Simulation summary

triclinic AgOPS₃Zn (P1) by DFT (PBEsol) -> volume 19.7 Å³ per atom
trigonal Fe₉Al₂Ga intermetallic (P3̄m1) by DFT (PBEsol) -> volume 11.7 Å³ per atom
In2AlAs3 (C2) by DFT (PBEsol) -> volume 26.2 Å³ per atom
beta-cristobalite O₂Si (I4̄2d) by DFT (PBEsol) -> volume 15.3 Å³ per atom [experimental value: O2Si (P3121): volume = 12.56 Å³/atom (diffraction)]
rhombohedral ordered ZnS₀.₅Te₀.₅ (R3m) by PET-OMat-S (machine-learned potential) -> volume 24.8 Å³ per atom
NbWB (Cmcm) by PET-OMAD-S (machine-learned potential) -> volume 12.7 Å³ per atom
Mg4Pt2PdAu (R-3m) by PET-OMat-S (machine-learned potential) -> volume 16.4 Å³ per atom
rhombohedral Co₃PtAl₄ intermetallic (R3) by r2SCAN meta-GGA -> volume 12.7 Å³ per atom
hexagonal Ta₂MoN₃ (tantalum molybdenum nitride) (P6̄2m) by r2SCAN+SOC -> volume 11.2 Å³ per atom
rhombohedral Pt₂AgB (platinum silver boride) (R3m) by r2SCAN meta-GGA -> volume 14.4 Å³ per atom
Ba2HfZrF12 (C222) by vdW-DF-cx (remark: doubtful: it relaxed to a cell whose proportions differ from the given one's by over 8%) -> volume 14.4 Å³ per atom
tetragonal AuAgIn intermetallic (I4mm) by MACE-MPA-0 (machine-learned potential) -> volume 19.8 Å³ per atom
CsPo (P63/mmc) by DFT (PBEsol) -> volume 52.7 Å³ per atom
hexagonal NbRuGe (niobium ruthenium germanide) (P6̄m2) by DFT (PBEsol) -> volume 15.1 Å³ per atom
Ge5Sb3 (Pm-3m) by r2SCAN+SOC -> volume 23.0 Å³ per atom
hexagonal Mg₂Ga intermetallic (P6₃/mmc) by r2SCAN meta-GGA -> volume 20.3 Å³ per atom [experimental value: Mg2Ga (P-62c): volume = 20.15 Å³/atom (diffraction)]